Calculated properties

* LaScHf2O7 in C2, ε = +1.6% along [010], all other strain components zero: DFT (PBEsol) mean electron effective mass 0.51 m_e
* ordered Cs0.5K0.5Cr2As2 in C2/m: PET-OMat-S (machine-learned potential) lowest optical phonon at the zone centre (negative if imaginary) 59.15 cm⁻¹
* InGa2BP4 in P3m1, P3m1 ordering, 10% unlike pairs: GFN1-xTB (tight binding) energy relative to the P3m1 order with 20% unlike pairs 8.350 meV/atom
* InGaSe2, sheet: DFT (PBE) lattice constant a 3.938 Å, mean distance to the nearest neighbour 2.592 Å, height between the outermost atoms 5.125 Å
* NiAs-type SnCu: DFT-LDA volume 18 Å³/atom; vs observed: volume = 19.33 Å³/atom (diffraction)
* Pb3Si3P8 in Pm: DFT (PBE) density of states within about 0.4 eV of the Fermi level 0.264 states/eV per atom
* YLuO3 in I4/mcm: DFT (PBEsol) density 7.752 g/cm³, mean distance to the nearest neighbour 2.161 Å, lattice constant a 5.720 Å, lattice constant c 8.168 Å, mean distance from the Y site to its 4 nearest neighbours 2.398 Å
* InAlS3 in P63/mmc: PBE+D3(BJ) computed band gap 1.1 eV